Simulation summary

Crystal	Symmetry	System	Method	Remark	Result	observed
hexagonal WSi$_2$	P6$_2$22	uniaxial strain ∥ [1-100]: +1%	DFT-PBEsol	-	V/N 13.4 Å^3/atom	unstrained WSi2 (I4/mmm): volume 13.48 Å³/atom (diffraction)
CdSiAs2	P-4m2	-	DFT (LDA)	doubtful: it includes the strain energy of another functional's geometry	enthalpy of formation 0.00 eV atom⁻¹	CdSiAs2 (I-42d): formation enthalpy -74.5 kJ/mol
half-Heusler MgCuSn	-	-	LDA (VWN)	-	density of states N(E) averaged over approximately E$_F$ ± 0.2 eV 0.346 states/eV per atom; average v$_F$ 9.866 10⁵ m/s	-
BeNbOsGa	F-43m	-	LAK	doubtful	CBM effective mass 0.36 m_e	-
Ce$_2$O$_2$Te	P-3m1	-	TM	-	V/N 20.8 Å^3/atom	Ce2O2Te (I4/mmm): volume 21.57 Å³/atom (diffraction)
Pb$_3$W$_2$N$_6$	I4/mmm	cell parameters taken from Ca$_3$W$_2$N$_6$	DFT-HSE06	-	density of states N(E) averaged over approximately E$_F$ ± 0.4 eV 0.076 states/eV per atom	-
Sn$_6$SiGe$_5$	Cm	-	DFT-r2SCAN	-	mass per unit volume 5.375 g/cc; average nearest-neighbor distance ⟨d$_{NN}$⟩ 2.538 Å; lattice parameter along the a axis 7.495 Å; lattice constant b 12.89 Å; c-axis lattice parameter 7.498 Å; conventional-cell β 109.7 deg	-
IrPtCu$_6$	P4/mmm	-	PET-MAD-S 1.6 (machine-learned potential)	-	lowest Γ-point phonon frequency excluding acoustic modes (imaginary reported as negative) 92.58 cm-1	-
ordered CsBaAs$_{0.5}$Sb$_{0.5}$	P4mm	pressurized to 2 GPa	r2SCAN+D4	without LO-TO splitting	highest Γ-point phonon frequency 136 cm-1	-
Hf$_3$MoC$_4$	Cmmm	-	DFT-HSE06	-	θ$_D$ from the mean sound velocity 607.9 K	-
LiAgO$_2$	C2/m	-	SCAN	-	V/N 10.7 Å^3/atom	-
BaSbO$_3$	R-3	-	SevenNet-l3i5 (machine-learned potential)	-	enthalpy of formation -2.03 eV atom⁻¹	-